First-principles data

We ran DFT-PBEsol on rhombohedral Li1 Na1 Nb1 O6 Ta1 [R3, No. 146] (+1.5% biaxial strain parallel to (0001), zero out-of-plane strain) and found that its calculated band gap is 3.1 eV.

When tetragonal germanium disulfide [P42/nmc, No. 137] is calculated with GW (G0W0@PBE), the calculated band gap is 2.2 eV. Measurements on GeS2 (phase not stated) find a band gap of 3.4 eV.

We ran DFT-PBEsol on orthorhombic In1 Pd2 Sb1 [Pmma, No. 51] ((010)-plane biaxial strain: -2%) and found that its calculated band gap is 0.0 eV.

When tetragonal Cd2 Mg1 Te4 Zn1 [I-4, No. 82] ((001)-plane biaxial strain: -0.5%) is calculated with HSE06@PBE, the calculated band gap is 1.8 eV.

We ran HSE06@PBE on PtO2 [P63mc] and found that its calculated band gap is 2.8 eV. Measurements on PtO2 (P-3m1) find a band gap of 1.8 eV (nanostructure, quoted from Jin et al.).

We ran DFT (LDA) on Si3CO8 [C2] (-0.75% biaxial strain in the (001) plane) and found that its calculated band gap is 5.8 eV.

We ran DFT-PBEsol on orthorhombic InS [Pnnm] and found that its calculated band gap is 0.8 eV. In experiments on it, the band gap is 1.9 eV (orthorhombic).

When Li6MgCl8 [Fm-3m] (-1.5% biaxial strain in the (110) plane) is calculated with PBE+D3, the calculated band gap is 6.4 eV.

When HfZrTi2O8 [Pm] is calculated with PBE+U, the calculated band gap is 3.6 eV.

We ran PBE0 on SnSiO4 [Cmmm] and found that its calculated band gap is 4.3 eV.

When tetragonal ordered Ta0.5Nb0.5S4 [P422, No. 89] is calculated with DFT-PBEsol, the calculated band gap is 0.0 eV.

We ran PBE+D3(BJ) on Na2KSe3 [Amm2] and found that its calculated band gap is 0.2 eV.